Computed values

At the SevenNet-0+D3(BJ) (machine-learned potential) level, Al2PAs (No. 160) shows a formation energy of -0.51 eV per atom.

At the WC level, CoNiGe4 (R-3m) (remark: doubtful: it includes the strain energy of another functional's geometry) shows a formation energy of -0.23 eV per atom.

According to PBE+U, KTlCoO2 (No. 15) has a formation energy of -1.18 eV per atom.

At the GGA-PBE level, SmCo4Ni5Ge4 (No. 140) shows a formation energy of -0.33 eV per atom.

At the GGA-PBE level, SnGePb6 (No. 111) shows a formation energy of 0.24 eV per atom.

According to MS2, TaW2MoN4 (Amm2) has a formation energy of -0.45 eV per atom.

According to PET-OMAD-S (machine-learned potential), TiSe (No. 194) has a formation energy of -1.20 eV per atom. Measurements on TiSe (phase not stated) find a formation enthalpy of -222 kJ/mol (298.15 K, provisional value, uncertainty 42 kJ/mol, phase homogeneity range uncertain, calorimetry).

According to PET-MAD-S 1.6 (machine-learned potential), Pd2Cd (P63/mmc) has a formation energy of -0.23 eV per atom.

At the MACE-MPA-0 (machine-learned potential) level, TiTa2WCo8 (No. 156) shows a formation energy of -0.18 eV per atom.

At the PET-MAD-S 1.6 (machine-learned potential) level, NaClF2 (No. 166) shows a formation energy of -1.59 eV per atom.

At the PET-OMAD-S (machine-learned potential) level, Cd2SSe (No. 8) (Cm atomic arrangement with 56% mixed pairs) shows a formation energy of -0.60 eV per atom.

At the LAK level, Co4GeSi3 (No. 146) (remark: doubtful: it includes the strain energy of another functional's geometry) shows a formation energy of -0.13 eV per atom.

According to GGA-PBE, GeBiSbTe4 (No. 119) has a formation energy of -0.03 eV per atom.

At the GGA-PBE level, TaNbV2O10 (Amm2) shows a formation energy of -2.46 eV per atom.

At the MACE-MPA-0 (machine-learned potential) level, HgZn3S3Se (No. 156) shows a formation energy of -0.60 eV per atom.

At the MACE-MPA-0 (machine-learned potential) level, MnFe2Pd9 (No. 123) shows a formation energy of -0.15 eV per atom.

According to r²SCAN, La2MoO6 (I-42m) (remark: doubtful: it includes the strain energy of another functional's geometry) has a formation energy of -3.15 eV per atom.

At the GGA-PBEsol level, Li6SbAsO8 (No. 3) shows a formation energy of -1.93 eV per atom.

At the PET-OMat-S (machine-learned potential) level, BaMg2S3 (Cmcm) shows a formation energy of -1.48 eV per atom.

At the GGA-PBE level, Ag11CuSn4 (Amm2) shows a formation energy of -0.01 eV per atom.

At the r²SCAN+D3(BJ) level, InGa3Te4 (No. 156) shows a formation energy of -0.41 eV per atom.

According to PBE+U, CaCr4O7 (No. 15) has a formation energy of -2.23 eV per atom.

According to GGA-PBE, Mg2Ag3In3 (P-6m2) has a formation energy of -0.09 eV per atom.

According to SevenNet-l3i5 (machine-learned potential), GaAlB2As4 (No. 25) (remark: doubtful: it relaxed to a cell whose proportions differ from the given one's by over 8%) has a formation energy of 0.34 eV per atom.

According to PBE+D3, Ga3PAs2 (P3m1) has a formation energy of -0.39 eV per atom.

According to PET-OMAD-S (machine-learned potential), Hg2Ge2N3Cl3 (No. 146) has a formation energy of 0.00 eV per atom.

At the GGA-PBEsol level, InAlSb2 (No. 156) shows a formation energy of -0.07 eV per atom.

At the r²SCAN level, HfZr2Nb2N5 (No. 160) shows a formation energy of -1.66 eV per atom.

At the GGA-PBEsol level, TiWSe2 (P-3m1) (remark: doubtful: it includes the strain energy of another functional's geometry) shows a formation energy of -0.33 eV per atom.

According to TPSS, beta-Li3PO4 (No. 31) (remark: doubtful: it includes the strain energy of another functional's geometry) has a formation energy of -2.43 eV per atom. Experimentally, Li3PO4 (Pmn21) has a formation enthalpy of -2096 kJ/mol (powder, 298.15 K, evaluated thermochemical data).

At the PET-OMAD-S (machine-learned potential) level, MgZn2 (C2/c) shows a formation energy of -0.04 eV per atom. Measurements on MgZn2 (ε) find a formation enthalpy of -32.7 kJ/mol, or -0.113 eV/atom.

According to PBE+U, Gd6Cu16Ge7 (No. 225) has a formation energy of -0.34 eV per atom.